DFT results

r2SCAN+rVV10 gives CuGaS3Zn (space group I-42d) a formation enthalpy of -0.80 eV/atom.
DFT-r2SCAN gives Bi8CuIn3Nb4O28 (space group P1) a formation enthalpy of -1.88 eV/atom.
r2SCANh gives La3InO6 (space group Cmc21) a formation enthalpy of -3.23 eV/atom.
r2SCAN+rVV10 gives CdHgSTe (space group Pna21) a formation enthalpy of -0.40 eV/atom.
DFT-HSE06 predicts that BaO21V8 (space group P-1) has a formation enthalpy of -2.44 eV/atom.
DFT-r2SCAN predicts that As2Sc3 (space group Pnma) has a formation enthalpy of -1.31 eV/atom.
DFT-r2SCAN gives Cd2Dy2Ru (space group I4/mmm) a formation enthalpy of -0.40 eV/atom.
DFT-r2SCAN predicts that Zn24V15O60(AsO4) (space group Cm) has a formation enthalpy of -2.11 eV/atom.
DFT-r2SCAN predicts that CuGa7As6Te2 (space group P-4m2) has a formation enthalpy of -0.41 eV/atom.
DFT-r2SCAN predicts that In5Mg2Rh (space group Cmcm) has a formation enthalpy of -0.22 eV/atom.
DFT-r2SCAN gives NdPtSb (space group P63mc) a formation enthalpy of -1.26 eV/atom.
r2SCAN+U gives CoO8W2Y (space group P2) a formation enthalpy of -2.44 eV/atom.
DFT-r2SCAN predicts that GeSiTe3 (space group P-31m) has a formation enthalpy of -0.06 eV/atom.
r2SCAN+rVV10 predicts that AsF5Tl2 (space group Cm) has a formation enthalpy of -2.11 eV/atom.
HSE06+D3 predicts that Ag2GeSe2S (space group Cmc21) has a formation enthalpy of -0.23 eV/atom.
B3LYP gives C12Cd11N24Na (space group C2/m) a formation enthalpy of 0.09 eV/atom.
DFT-PBEsol predicts that Cu3AsS4 (space group Pmn21) has a formation enthalpy of -0.24 eV/atom. As measured, it has a formation enthalpy of -172.2 kJ/mol (powder, 298 K, EMF).
HSEsol predicts that zinc-blende InP has a formation enthalpy of -0.32 eV/atom. Experiment gives it a formation enthalpy of -22 kcal/mol.
DFT-r2SCAN predicts that fcc Fe has a formation enthalpy of 0.10 eV/atom.
r2SCAN+rVV10 gives O3SnZr (space group Amm2) a formation enthalpy of -2.67 eV/atom.
r2SCAN+rVV10 gives Cd8Zn3PtTe12 (space group P1) (no spin) a formation enthalpy of -0.43 eV/atom.
r2SCAN+rVV10 predicts that Ag3S2Se2Ta (space group C2) has a formation enthalpy of -0.45 eV/atom.
DFT-r2SCAN predicts that Al2Si2O7 (space group C2/m) has a formation enthalpy of -3.08 eV/atom. Measurements on Al2Si2O7 (metakaolinite) find a formation enthalpy of -792.7 kcal/mol (298 K).
optB86b-vdW predicts that (SF6)(SeF6)11 (space group P-3) has a formation enthalpy of -1.68 eV/atom.